PBE gives rhombohedral Zn$_5$S$_2$Se$_2$Te (R3m, no. 160) ((10$\bar{1}$0) biaxial strain, ε$_∥$ = +2.4%, ε$_⊥$ = 0) a nearest-neighbor distance averaged over all atoms of 2.460 angstrom, a minimum first-shell coordination distance d$_{min}$ of S of 2.383 angstrom and a longest S bond length in the first coordination shell of 2.482 angstrom.

PBE predicts that triclinic CaCo$_2$O$_4$ (P$\bar{1}$, no. 2) (with the lattice vectors of CaMn$_2$O$_4$) has a net magnetic moment μ of 0.00 μ_B/atom.

PBEsol gives rhombohedral CdHgAsBr (R3m, no. 160) (with the lattice vectors of CdHgAsCl) a calculated bandgap energy of 0.00 eV.

PBE gives post-perovskite CaIrO$_3$ (under 12 GPa pressure) a mean atomic volume of 10.9 Å³ per atom. In the lab, CaIrO3 (Cmcm) at ambient pressure shows a volume of 11.31 Å³/atom (205 K, diffraction).

LDA gives tetragonal V$_2$O$_2$Se (I4$_1$md, no. 109) a net magnetic moment μ of 0.45 μ_B/atom.

r2SCAN gives cubic Co (Im$\bar{3}$m, no. 229) a mean atomic volume of 11.0 Å³ per atom. Experiment gives Co (Fm-3m) a volume of 11.13 Å³/atom (291 K, diffraction).

PBEsol gives monoclinic Hf$_3$Co$_4$Ni$_2$Si$_6$ (C2/m, no. 12) a density of electronic states g(E) within roughly 0.4 eV on either side of the Fermi level of 0.613 states/eV per atom and an energy relative to the F222 ordering of -3.056 meV/atom.

PBE predicts that GeZnO2 (Pmn21) has a calculated minimum direct energy gap of 1.969 eV.

PBE gives rhombohedral ScLaBiFeO$_6$ (R3, no. 146) (+1.6% (0001) biaxial strain) a net magnetic moment μ of 0.50 μ_B/atom.

GW (G₀W₀@PBE) predicts that trigonal Cu$_2$AlGaO$_4$ (P$\bar{3}$m1, no. 164) has a calculated bandgap energy of 2.56 eV. As measured, CuAl0.5Ga0.5O2 (alloy, R-3m) has a band gap of 2.84 eV (optical absorption).

r2SCAN gives orthorhombic ScV$_3$CdO$_8$ (Cmc2$_1$, no. 36) a maximum atom-resolved spin moment of 1.740 μ_B.

SevenNet-l3i5 (machine-learned potential) predicts that cubic PtHgSi (F$\bar{4}$3m, no. 216) (remark: without LO-TO splitting) has a highest Γ-point phonon frequency of 130 1/cm.

r2SCAN predicts that B2 CoFe (remark: doubtful: it includes the strain energy of another functional's geometry) has a ΔE relative to P2/c of -120.2 meV/atom.

PET-MAD-S 1.6 (machine-learned potential) predicts that γ-TiCu (P4/nmm, no. 129) (under 6 GPa pressure) has a mean atomic volume of 13.5 Å³ per atom. Experiment gives TiCu (P4/nmm) at ambient pressure a volume of 14.22 Å³/atom (diffraction).

PBEsol predicts that trigonal InGa$_2$Al$_3$N$_6$ (P3m1, no. 156) (-3% [0001] uniaxial strain) has a strain-induced change in total energy of 10.09 meV/atom and a uniaxial stress (+ tensile, − compressive) of -8.942 GPa.

SevenNet-l3i5 (machine-learned potential) predicts that monoclinic Pb$_2$ZrHfO$_6$ (Cm, no. 8) has a mean atomic volume of 15.0 Å³ per atom.